Calculations on GeO8Si2Zr (P2/m, No. 10) with PBE0@PBE yield a calculated smallest direct gap of 4.174 eV. Calculations on Bi3SbSeTe5 (Cm, No. 8) with HSE06@PBE yield a calculated smallest direct gap of 0.433 eV. Calculations on In2AlN3 (Immm) with GW (G0W0@PBE) yield a calculated smallest direct gap of 1.866 eV. Calculations on an ultrathin sheet of germanium selenide (GeSe) with HSE yield a calculated smallest direct gap of 1.265 eV. Experimentally, MgZnO2 (alloy, P63mc) has a band gap of 4.5 eV (film). With PBE0@PBE, we obtain for MgZnO2 (R3m) (+2% biaxial strain in the (10-10) plane, other dimensions held) a calculated smallest direct gap of 3.898 eV. With rSCAN, we obtain for MoNa4O8W (F-43m, No. 216) a calculated smallest direct gap of 4.979 eV. With HSE06@PBE, we obtain for Cd2SSe (I212121, No. 24) a calculated smallest direct gap of 1.577 eV. Calculations on Ba2O6SnTi (Pmm2, No. 25) (+1.2% (100) biaxial strain) with GLLB-SC yield a calculated smallest direct gap of 3.863 eV. Measurements on unstrained CdBr2 (R-3m) find an optical gap of 4.96 eV (lowest exciton absorption band). Calculations on cadmium bromide (CdBr2) (R-3m, No. 166) (at the lattice parameters of CdCl2) with GGA-PBEsol yield a calculated smallest direct gap of 2.844 eV. Calculations on an ultrathin sheet of molybdenum trisulfide (MoS3) (biaxial in-plane strain ε = -0.5%) with HSE (remark: doubtful: the cell may not be fully relaxed) yield a calculated smallest direct gap of 1.513 eV. With GGA-PBEsol, we obtain for GeLi8O8Si (Amm2, No. 38) a calculated smallest direct gap of 4.559 eV. Calculations on CdHgPBr (Pmm2) with GW (G0W0@PBE) yield a calculated smallest direct gap of 2.019 eV. With PBE0@PBE, we obtain for GaIn3Se3Te (Pm, No. 6) a calculated smallest direct gap of 1.519 eV. Calculations on Mg2SnGeN4 (Pc) with GGA-PBEsol yield a calculated smallest direct gap of 1.797 eV. In experiments on ZnS (cubic, F-43m), the band gap is 3.68 eV (298 K). Calculations on zinc sulfide (ZnS) (P3m1, No. 156) with GGA-PBEsol yield a calculated smallest direct gap of 2.101 eV. Calculations on Cd6SSeTe4 (P3, No. 143) (uniaxially strained by +1.2% along [1-100]) with PBE0@PBE yield a calculated smallest direct gap of 1.783 eV.